DFT results

We ran r²SCAN+SOC on MgMnCo2 [P4/mmm] (-1.5% biaxial strain in the (001) plane) and found that its net spin moment is 1.0 μB per atom.
When L12 MnNi3 (+1.6% biaxial strain in the (001) plane) is calculated with rSCAN, the net spin moment is 1.4 μB per atom. Measurements on unstrained MnNi3 (Cu3Au type, Pm-3m) find a saturation moment per atom of 1.1 μB (0 K, ordered).
When tetragonal CoPdCu2N [#123] is calculated with r²SCAN, the net spin moment is 0.4 μB per atom.
When tetragonal EuZn2GaSi [#107] is calculated with r²SCAN, the net spin moment is 1.4 μB per atom.
We ran rVV10 on 1T-MnSe2 [#164] (+0.75% biaxial strain in the (0001) plane) and found that its net spin moment is 1.0 μB per atom. In the lab, MnSe2 (P-3m1) shows a saturation moment per atom of 1.3 μB (monolayer, film, approximate, MBE-grown on GaSe-seeded GaAs).
When tetragonal CoPt5Ni2 [#139] is calculated with N12, the net spin moment is 0.5 μB per atom.
We ran r²SCAN-L on rhombohedral CoNi2Ag [#166] and found that its net spin moment is 0.7 μB per atom.
When rhombohedral MnSe [#166] is calculated with HSE, the net spin moment is 0.0 μB per atom.
We ran GGA-PBEsol on orthorhombic MnFe3Ni2Ge2 [#69] and found that its net spin moment is 1.1 μB per atom.
When tetragonal Na3UO4 [#139] is calculated with GGA-PBEsol, the net spin moment is 0.1 μB per atom.
When full-Heusler Co2MnGa (+1.5% uniaxial strain along [111]) is calculated with r²SCAN, the net spin moment is 1.1 μB per atom. Experimentally, unstrained Co2MnGa (L21 full Heusler (Cu2MnAl type), Fm-3m) has a saturation moment per atom of 1.012 μB (magnetometry).
We ran LDA on orthorhombic Sc2Co2MnRuGe4 [#21] (remark: not the ground state) and found that its net spin moment is 0.1 μB per atom.